Compound & Symmetry & Case & Method & Remark & Result & measured \\
\hline
HfSnO$_4$ & P-4m2 & P = 20 GPa & PBEsol & - & lattice constant a 3.479 Å; lattice parameter c 5.086 Å; volumetric mass density 9.746 g/cc; avg. NN distance r$_{NN}$ 2.013 Å; smallest first-neighbour distance of oxygen 2.007 Å; largest O–ligand distance in the first coordination shell 2.019 Å & - \\
Hf$_4$PtSi$_3$ & Pm & - & PBE & - & lattice constant a 5.314 Å; lattice parameter b 3.811 Å; lattice parameter c 7.083 Å; volumetric mass density 11.50 g/cc; avg. NN distance r$_{NN}$ 2.607 Å; lattice angle β of the conventional cell 90.25 deg & - \\
SnZnS2 & Pm & -4.5% biaxial strain in the (010) plane & rev-vdW-DF2 & doubtful & lattice constant a 4.147 Å & - \\
HfW2VN2 & P4mm & at 8 GPa & LDA & - & lattice constant a 3.039 Å; lattice parameter c 7.426 Å; volumetric mass density 15.14 g/cc; avg. NN distance r$_{NN}$ 2.105 Å; smallest first-neighbour distance of nitrogen 1.966 Å; largest N–ligand distance in the first coordination shell 2.225 Å & - \\
Tm2V2O7 & Fd-3m & - & PBE+U & - & lattice constant a 10.03 Å & a = 9.973 Å (neutron diffraction) \\
SiO$_2$ & C2/c & uniaxially strained by -0.75% along [100] & r²SCAN & - & lattice constant a 8.866 Å; lattice parameter b 4.867 Å; lattice parameter c 8.715 Å; volumetric mass density 2.301 g/cc; avg. NN distance r$_{NN}$ 1.607 Å; smallest first-neighbour distance of oxygen 1.602 Å & unstrained SiO2 (hexagonal): density 2650 kg/m³ (298 K) \\
Cu$_2$CdSnO$_4$ & C2/m & (001)-plane biaxial strain: -0.75% & r²SCAN & - & lattice constant a 11.70 Å; lattice parameter b 3.234 Å; lattice parameter c 5.953 Å; volumetric mass density 6.306 g/cc; avg. NN distance r$_{NN}$ 1.912 Å; smallest first-neighbour distance of tin 2.040 Å & - \\
MnZn3 & P4/mmm & - & PBEsol & - & lattice constant a 3.806 Å; lattice parameter c 3.610 Å; volumetric mass density 7.973 g/cc; avg. NN distance r$_{NN}$ 2.623 Å & - \\
Tl2Ni2Si2O7 & Ama2 & - & PBE+U & - & lattice constant a 13.98 Å; lattice parameter b 10.35 Å; lattice parameter c 5.265 Å & - \\
Cs$_2$Ni$_3$P$_2$I$_2$ & Fmm2 & - & PBEsol & - & lattice constant a 6.302 Å; lattice parameter b 14.94 Å; lattice parameter c 10.87 Å; volumetric mass density 4.916 g/cc; avg. NN distance r$_{NN}$ 2.589 Å; smallest first-neighbour distance of cesium 3.610 Å & - \\
Al2AsSb & R3m & - & PBE & - & lattice constant a 4.231 Å; lattice parameter c 20.77 Å; volumetric mass density 3.878 g/cc; avg. NN distance r$_{NN}$ 2.542 Å & - \\
Ba2Zr2Se3Te3 & P-6m2 & - & PBE & - & lattice constant a 7.541 Å; lattice parameter c 6.553 Å; volumetric mass density 5.540 g/cc; avg. NN distance r$_{NN}$ 2.972 Å & - \\